First-principles data

Compound	Space group	System	Theory	Remark	Result	lab value
HfZrO4	P-1	Au on Zr's site, an ordered alloy	r2SCAN with HSE06 band edges	-	0–0 transition energy for hole capture starting from charge state -2 3.30 eV; lattice reorganization energy λ (h⁺ capture, initial q = -2) 1.09 eV; average vibrational quantum for hole capture by a center of charge -2 62 meV; lower limit on the Huang–Rhys factor for hole capture by a center of charge -2 17.5; ΔE_b (classical, nonradiative hole capture, q = -2) 1.12 eV; luminescence band width at 300 K for capture of a hole by the defect with charge -2 0.67 eV	-
CF2 over hydroxylated h-La2O3(0001) (hexagonal, 10.0 OH per nm²)	-	associative (non-dissociative) adsorption at 0.83 nm⁻²	r2SCAN+rVV10	one of several forms of this termination; the surface is metastable, as it has a lower form; at best metastable, as a reacted form is lower in r2SCAN+rVV10; a bond of the surface opens	slab deformation energy 0.91 eV; adsorbate strain energy (distortion/interaction analysis) 0.53 eV; interaction energy between the deformed adsorbate and the deformed surface -3.21 eV; change in nonlocal dispersion energy on adsorption -0.23 eV; change in zero-point energy upon adsorption 0.07 eV; highest harmonic wavenumber of the adsorbate 1071 1/cm	-
the reactant complex of the gas-phase abstraction CuI + H → Cu + HI	-	doublet	ωB97X-D3(BJ)	-	entropy change from the isolated reactants at 298 K and 1 bar -82.2 J/(mol K); r_Cu–H (extra reactant–reactant bond) 1.50 Å; Mayer bond order for the additional inter-reactant Cu-H bond 0.85; net charge of the first reactant fragment from Hirshfeld population analysis 0.13 e; sum of atomic spin populations over the first reactant 0.76	-
Ge(110), with one H on each top Ge atom	-	etch step (*Ge)(*GeH)2GeF + HCl(g) → (*Ge)(*GeH)GeClF + *GeH2 (HCl breaking the Ge-Ge chain bond), 1.36 nm² cell	r2SCAN+rVV10	-	Ge-Cl distance at the transition state (a bond that the reaction forms) 2.58 Å; Ge-H distance at the transition state (a bond that the reaction forms) 1.80 Å; scissile Cl–H bond length in the transition structure 1.57 Å; TS bond distance of the Ge–Ge bond cleaved in the reaction 2.91 Å; ν_imag(TS) (lower bound) 682 1/cm	-
AlN(10-10), with one NH2 on each top Al and one H on each top N	-	gain peak (mostly the antisymmetric N-H stretch of weakly hydrogen-bonded NH2 bonded to Al) in the infrared difference spectrum (after less before, reacting groups only, field normal to the surface, 20 cm-1 line width) of the step N-H* + MoO2Cl2 → N-MoO2Cl* + HCl, 0.9 nm² cell	r2SCAN+rVV10	the product may have lower forms	harmonic normal-mode frequency 3521 1/cm	-
breakup of surface-bound CNH into adsorbed NH and a C adatom on the aluminum-terminated (110) face of gamma-phase TiAl	-	-	harmonic transition-state theory on optB88-vdW//rev-vdW-DF2	the same calculation in rev-vdW-DF2 missed its lab check on barriers	log10 k_f(200 °C) in s⁻¹ 6.9; log10 k_f(300 °C) in s⁻¹ 8.0; log10 k_f(400 °C) in s⁻¹ 8.7; log₁₀(k_−1/s⁻¹), reverse step, per site with θ = 1 for each reacting adsorbate, T = 300 °C -1.8	-
single Rh atom on freestanding 1T-ZrS2 monolayer with one S vacancy in the top S layer	-	adsorption site on approach from below	r2SCAN+rVV10	the spin state depends on the k-mesh	atomic moment of rhodium by Hirshfeld analysis 0.01 Bohr magnetons; net magnetic moment (spin) 1 Bohr magnetons	-
baddeleyite-type HfO2	-	tungsten on the hafnium site, charge -2, spin 1, about C1 symmetry, nucleus: O with 2 Hf at 2.01 to 2.04 Å and 1 W at 2.05 Å, 2.05 Å from the atom with the most spin	r2SCAN on HSE06 geometries	this charge is never the stable one; in a test radical the isotropic part was over 25% off the all-electron value	isotropic ¹⁷O hyperfine constant A_iso -7.07 MHz; anisotropic ¹⁷O hyperfine coupling constant b (A∥ = a + 2b) 3.43 MHz	-
gas-phase reaction La(OtBu)3 → La(OH)(OtBu)2 + Me2C=CH2	-	-	transition-state theory on r2SCAN-D4//PBE0-D3(BJ)	not checked against measurements	log10 of the HPL rate constant k∞ in s⁻¹ at 200 °C -15.4; log10 of the HPL rate constant k∞ in s⁻¹ at 300 °C -10.3; log10 of the HPL rate constant k∞ in s⁻¹ at 400 °C -6.8	-
a 5-atom Ru cluster on Rh(111)	-	lowest heaped or upright form	DFT-PBEsol	-	d_min(Ru-Ru) in the cluster 2.38 Å; nearest-neighbour distance to surface Rh 2.47 Å; Bader charge transfer from the cluster to the support (positive when the cluster loses electrons) 0.57 e; total Hirshfeld spin moment of the cluster 1.0 Bohr magnetons; cluster–support adhesion energy, E_adh (gas-phase cluster fixed in the adsorbed geometry as reference, positive for binding) 12.25 eV	-
initially bare NiAl(110), after adsorbing 4.3 S per nm²	-	0.92 nm² cell	r2SCAN+rVV10	from a provisional projection	mean S-Ni ICOHP (added S bonded to 2 Al and 2 Ni) -1.77 eV; mean S-Ni bond order ICOBI (added S bonded to 2 Al and 2 Ni) 0.28; mean S-Al ICOHP (added S bonded to 2 Al and 2 Ni) -4.06 eV; mean S-Al bond order ICOBI (added S bonded to 2 Al and 2 Ni) 0.59	-
PdBi2	I4/mmm	-	DFT-PBEsol	without dispersion, so weakly bound layers or chains may lie too far apart; the lattice has imaginary phonons at 295 K in one or more functionals	lattice constant a 3.361 Å; unit cell dimension c 12.804 Å	a = 3.362, c = 12.983 Å (diffraction)
hexafluorobutadiene adsorbed on bare W(110)	-	coverage 0.88 per nm², reacted: split into 3 × F (on W) and C4F3 (on W), 3 C-F bonds opened	r2SCAN+rVV10	this method missed its lab check; other products may be lower	reactive adsorption energy from the gas (negative if exothermic) -9.31 eV	-
monoclinic ZrO2	-	molybdenum on the zirconium site, spin-polarized, total moment 0 μB at charge state +2 and 1 μB at charge state +1	DD-r2SCAN	such values missed their lab check	vertical transition energy for radiative electron capture, initial charge state +2 2.65 eV; vertical photoionisation energy for electron release from charge state +1 4.58 eV	-
an isolated pair of neutral C and Os atoms	-	lowest electronic state found, relative to the separate atoms	scalar-relativistic PBE0	not checked against measurements; lacks spin-orbit coupling, which matters here	pair potential V(r) at r = 0.8 Å 122.7 eV; pair potential V(r) at r = 0.9 Å 67.82 eV; pair potential V(r) at r = 1 Å 36.22 eV; pair potential V(r) at r = 1.1 Å 17.61 eV; pair potential V(r) at r = 1.2 Å 6.413 eV; pair potential V(r) at r = 1.3 Å -0.170 eV	-
electron-impact ion-pair formation from gas-phase WO2Br giving WOBr⁺ and O⁻	-	-	B2GP-PLYP-D3(BJ)//ωB97X-D3(BJ)	not checked against measurements	thermodynamic threshold energy at 0 K 14.19 eV	-
amorphous oxide with a metal composition of In:Ga:Zn = 1:3:6	-	Zn atom (bonded to 5 O; 3.29 Å from the defect) at an O vacancy holding one H (charge +1; as H on metal; the missing O was bonded to 1 Ga and 3 Zn; nearest metals Zn at 1.8 Å, Zn at 1.9 Å, Zn at 2.3 Å, Ga at 2.8 Å and Zn at 3.3 Å)	HSE06 on r2SCAN geometries	such values missed their lab check; a learned potential made the glass	QCC C_Q for Zn-67 14.1 MHz	-
Ru	P63/mmc	Be on Ru's site at the top of the slip by 1/3[1-100] on (0001)	DFT-r2SCAN	-	beryllium Bader net charge at the nearest site to the fault plane 1.37 e; d_min(Be–X) at the site nearest the fault plane, X = any neighboring atom 2.589 Å; Bader charge of Be far from the fault 1.42 e; distance between Be and its closest neighboring atom, far from the fault 2.625 Å; relaxation volume far from the fault -3.0 Å^3	-
alpha-Al2O3	-	silicon on the aluminum site, q = +1, defect density 1×10²⁰ cm⁻³, without phonon-carrier scattering	r2SCAN + T-matrix and Boltzmann transport	this method missed its lab check on dopants that give free carriers; the defect's scattering is probably a little low	lattice thermal conductivity perpendicular to the c axis at 300 K 37.5 W/m·K; κ_ph(300 K) along c 39.2 W/m·K	-
substitutional Si on the S site in freestanding 1T-HfS2 monolayer	-	-	dielectric-dependent range-separated hybrid r2SCAN	such values missed their lab check	trap level E_t − E_v (0/2+) 1.91 eV; trap depth E_c − E_t (0/2+) 1.14 eV; (+2/0) transition level referenced to vacuum -5.58 eV	-
gas-phase reaction Co(iPr-amd)2 + HF → CoF(iPr-amd) + HiPr-amd	-	iPr-amd: N,N'-diisopropylacetamidinato	r2SCAN-D4//PBE0-D3(BJ)	not checked against measurements	reaction enthalpy at 298 K 23.0 kJ mol⁻¹	-
gas-phase dissociative electron attachment e⁻ + Ru(iPrCp) → Ru⁻ + iPrCp	-	-	B2GP-PLYP-D3(BJ)//ωB97X-D3(BJ)	not checked against measurements; an atom's spin-orbit lowering may be too small	thermodynamic threshold energy at 0 K 2.60 eV	-
a W vacancy in a stack of amorphous SiO2 between W(110) electrodes with 1.8 more O per nm²	-	in the electrode's outer plane at interface 1, at a site bonded to 2 O + 8 W, 8.8×10¹³ per cm²	DFT-PBEsol	one site in one model; not checked against measurements	formation energy at the electrode's Fermi level (against bcc W) 1.38 eV	-
Al3Sc	Pm-3m	free-standing 1.02 nm thick (100) film, 5 atomic layers, both faces Al-terminated, with 6 H atoms/nm² adsorbed in an ordered layer on the top face, 300 K, current along [010]	RPBE on rescaled r2SCAN geometries	not checked against measurements	width-normalised ballistic conductance for a chemical potential shift of -0.2 eV 6.25 G₀/nm; width-normalised ballistic conductance for a chemical potential shift of -0.1 eV 7.36 G₀/nm; width-normalised ballistic conductance for a chemical potential shift of +0.1 eV 7.50 G₀/nm; width-normalised ballistic conductance for a chemical potential shift of +0.2 eV 7.13 G₀/nm	-